First-principles data

1. AlN in Fm-3m, No. 225: DFT (LDA) volume 8.0 Å³ per atom [experiment: AlN (P63mc): volume = 10.43 Å³/atom (diffraction)]
2. YGaN2 in P3m1, No. 156: DFT (LDA) (remark: doubtful: it includes the strain energy of another functional's geometry) energy of formation -1.08 eV per atom
3. Fe6GeSi in P4/mmm, No. 123, +1% equibiaxial strain in (001): DFT-PBE density of states within about 0.2 eV of the Fermi level 0.735 states/eV per atom, spin polarisation near the Fermi level -60.14 %, largest spin moment on one atom 2.217 μB, energy relative to the unstrained cell 0.931 meV/atom, mean in-plane stress, positive in tension 1.283 GPa
4. SbFeO3 in R3c: WC (remark: not the ground state) net moment 0.97 μB per atom